First-principles data

RbCs4Cl3Br2 in P4/mmm was studied in PBE, where its lattice constant a equals 4.235 Å, its cell parameter along the c axis equals 21.26 Å, its mass density equals 3.846 g cm⁻³ and its average nearest-neighbour interatomic distance equals 3.650 Å.

Within PBEsol, Zn3PBi in Pmm2 ((001) biaxial strain, ε = +0.8%) is found to have a lattice constant a of 3.927 Å, a unit cell dimension b of 4.231 Å, a cell parameter along the c axis of 6.522 Å, a mass density of 6.682 g cm⁻³, an average nearest-neighbour interatomic distance of 2.513 Å and a shortest P–neighbor distance in the first coordination shell of 2.415 Å.

Ge2BiSb3Te8 in Cm (at 2 GPa) was studied in r2SCAN, where its lattice constant a equals 26.39 Å, its unit cell dimension b equals 4.251 Å, its cell parameter along the c axis equals 7.398 Å, its mass density equals 6.995 g cm⁻³, its average nearest-neighbour interatomic distance equals 2.922 Å and its shortest Sb–neighbor distance in the first coordination shell equals 2.958 Å.

Within PBEsol, Ba2BiTaO6 in C2/m (-0.5% biaxial strain in the (001) plane) is found to have a lattice constant a of 10.35 Å, a unit cell dimension b of 5.979 Å, a cell parameter along the c axis of 6.097 Å, a mass density of 8.169 g cm⁻³, an average nearest-neighbour interatomic distance of 2.159 Å and a shortest Bi–neighbor distance in the first coordination shell of 2.336 Å.

Within PBEsol, IrAgCuAl9 in P4mm ((001) biaxial strain, ε = +2.25%) is found to have a lattice constant a of 4.020 Å, a cell parameter along the c axis of 11.54 Å, a mass density of 5.403 g cm⁻³, an average nearest-neighbour interatomic distance of 2.747 Å, a shortest Ag–neighbor distance in the first coordination shell of 2.842 Å and a longest Ag–neighbour distance in the first coordination sphere of 2.899 Å.

Measurements on unstrained GaSe (P63mc) find a = 3.755, c = 31.99 Å (diffraction). Measurements on unstrained GaSe (hexagonal, P63/mmc) find a density of 5.03 g/cm³. Within PBE+D3(BJ), δ-GaSe ((0001) biaxial strain, ε = -1.2%) is found to have a lattice constant a of 3.726 Å, a cell parameter along the c axis of 32.04 Å, a mass density of 5.128 g cm⁻³, an average nearest-neighbour interatomic distance of 2.452 Å, a shortest Se–neighbor distance in the first coordination shell of 2.462 Å and a longest Se–neighbour distance in the first coordination sphere of 2.462 Å.

Within rev-vdW-DF2, WHfS2Te2 in P-6m2 ((0001) biaxial strain, ε = -2%) is found to have a lattice constant a of 3.455 Å, a cell parameter along the c axis of 13.24 Å, a mass density of 8.268 g cm⁻³, an average nearest-neighbour interatomic distance of 2.641 Å, a shortest Hf–neighbor distance in the first coordination shell of 2.547 Å and a longest Hf–neighbour distance in the first coordination sphere of 2.547 Å.

HfZr2N3 in P-3m1 (+1% biaxial strain in the (0001) plane) was studied in PBE, where its lattice constant a equals 3.266 Å, its cell parameter along the c axis equals 15.75 Å, its mass density equals 9.201 g cm⁻³, its average nearest-neighbour interatomic distance equals 2.282 Å, its shortest Hf–neighbor distance in the first coordination shell equals 2.259 Å and its longest Hf–neighbour distance in the first coordination sphere equals 2.269 Å.

SrYCo4C4 in F222 (-2% biaxial strain in the (001) plane) was studied in PBEsol, where its lattice constant a equals 5.686 Å, its unit cell dimension b equals 8.462 Å, its cell parameter along the c axis equals 9.151 Å, its mass density equals 6.944 g cm⁻³, its average nearest-neighbour interatomic distance equals 2.042 Å and its shortest C–neighbor distance in the first coordination shell equals 1.868 Å.

Within PBEsol, CsSi in I41/acd is found to have a lattice constant a of 11.20 Å, a cell parameter along the c axis of 18.21 Å, a mass density of 3.748 g cm⁻³, an average nearest-neighbour interatomic distance of 3.063 Å, a shortest Si–neighbor distance in the first coordination shell of 2.425 Å and a longest Si–neighbour distance in the first coordination sphere of 2.433 Å.

Ta2AsP in Imm2 (-0.8% biaxial strain in the (100) plane) was studied in PBEsol, where its lattice constant a equals 3.374 Å, its unit cell dimension b equals 3.363 Å, its cell parameter along the c axis equals 11.36 Å, its mass density equals 12.05 g cm⁻³, its average nearest-neighbour interatomic distance equals 2.532 Å and its shortest Ta–neighbor distance in the first coordination shell equals 2.504 Å.

ordered Hf0.5Zr0.5Se2 in R-3m ((0001) biaxial strain, ε = +1.5%) was studied in PBEsol, where its lattice constant a equals 5.022 Å, its cell parameter along the c axis equals 17.72 Å, its mass density equals 7.538 g cm⁻³, its average nearest-neighbour interatomic distance equals 2.652 Å, its shortest Hf–neighbor distance in the first coordination shell equals 2.631 Å and its longest Hf–neighbour distance in the first coordination sphere equals 2.913 Å.

Ta3VO10 in Pm (uniaxial [100] strain of -2%) was studied in r2SCAN, where its lattice constant a equals 3.818 Å, its unit cell dimension b equals 3.800 Å, its cell parameter along the c axis equals 12.78 Å, its mass density equals 6.750 g cm⁻³, its average nearest-neighbour interatomic distance equals 1.860 Å and its shortest V–neighbor distance in the first coordination shell equals 1.610 Å.

Within rev-vdW-DF2, Sn2Ge2SSe3 in Pm (+1.6% biaxial strain in the (001) plane) is found to have a lattice constant a of 4.535 Å, a unit cell dimension b of 4.048 Å, a cell parameter along the c axis of 11.06 Å, a mass density of 5.328 g cm⁻³, an average nearest-neighbour interatomic distance of 2.642 Å and a shortest S–neighbor distance in the first coordination shell of 2.421 Å.

Within PBE, PdCuSn8 in C222 (uniaxial [100] strain of +2.4%) is found to have a lattice constant a of 6.652 Å, a unit cell dimension b of 11.74 Å, a cell parameter along the c axis of 6.391 Å, a mass density of 7.448 g cm⁻³, an average nearest-neighbour interatomic distance of 2.813 Å and a shortest Cu–neighbor distance in the first coordination shell of 2.796 Å.

Within PBE, MgSeO4 in Cmcm (+1.5% biaxial strain in the (001) plane) is found to have a lattice constant a of 5.582 Å, a unit cell dimension b of 8.467 Å, a cell parameter along the c axis of 6.607 Å, a mass density of 3.558 g cm⁻³, an average nearest-neighbour interatomic distance of 1.734 Å and a shortest Mg–neighbor distance in the first coordination shell of 2.053 Å.

Measurements on SrCu2O3 (Cmmm) find a = 3.931, b = 11.563, c = 3.493 Å (powder, diffraction, on the paper's own axes). SrCu2O3 in Cmmm ((001) biaxial strain, ε = -3%) was studied in PBE, where its lattice constant a equals 3.862 Å, its unit cell dimension b equals 11.23 Å, its cell parameter along the c axis equals 3.638 Å, its mass density equals 5.529 g cm⁻³, its average nearest-neighbour interatomic distance equals 1.992 Å and its shortest Cu–neighbor distance in the first coordination shell equals 1.857 Å.

Within PBE, Ag3In in P-6m2 is found to have a lattice constant a of 3.089 Å, a cell parameter along the c axis of 9.443 Å, a mass density of 9.330 g cm⁻³, an average nearest-neighbour interatomic distance of 2.932 Å and a minimum pair distance r_min around Ag sites of 2.905 Å.

Au3Ag2In2Sn2 in Imm2 was studied in PBE, where its lattice constant a equals 4.591 Å, its unit cell dimension b equals 4.685 Å, its cell parameter along the c axis equals 19.85 Å, its mass density equals 9.907 g cm⁻³, its average nearest-neighbour interatomic distance equals 2.823 Å and its shortest Au–neighbor distance in the first coordination shell equals 2.814 Å.

Within PBE, KCo2Zn6In3 in P6/mmm is found to have a lattice constant a of 8.658 Å and a cell parameter along the c axis of 3.972 Å.

PdNiSi2 in P2_1/m ((001) biaxial strain, ε = +2%) was studied in PBE, where its lattice constant a equals 5.527 Å, its unit cell dimension b equals 3.481 Å, its cell parameter along the c axis equals 5.801 Å, its mass density equals 6.585 g cm⁻³, its average nearest-neighbour interatomic distance equals 2.356 Å and its shortest Pd–neighbor distance in the first coordination shell equals 2.454 Å.

Measurements on MnSe2O6 (P21/c) find a = 5.061, b = 6.66 Å (single crystal, single-crystal X-ray diffraction, on the paper's own axes). MnSe2O6 in P2_1/c (uniaxial [001] strain of +3%) was studied in r2SCAN, where its lattice constant a equals 5.102 Å, its unit cell dimension b equals 6.613 Å, its cell parameter along the c axis equals 9.073 Å, its mass density equals 4.059 g cm⁻³, its average nearest-neighbour interatomic distance equals 1.744 Å and its shortest Se–neighbor distance in the first coordination shell equals 1.719 Å.

HfNb2CN2 in P3m1 was studied in r2SCAN, where its lattice constant a equals 3.168 Å, its cell parameter along the c axis equals 7.757 Å, its mass density equals 9.955 g cm⁻³, its average nearest-neighbour interatomic distance equals 2.225 Å, its shortest C–neighbor distance in the first coordination shell equals 2.227 Å and its longest C–neighbour distance in the first coordination sphere equals 2.256 Å.

Within PBEsol, CdTiH3F3 in Pmmm (uniaxial [010] strain of +1.2%) is found to have a lattice constant a of 3.638 Å, a unit cell dimension b of 3.866 Å, a cell parameter along the c axis of 8.629 Å, a mass density of 3.015 g cm⁻³, an average nearest-neighbour interatomic distance of 1.849 Å and a shortest Cd–neighbor distance in the first coordination shell of 1.819 Å.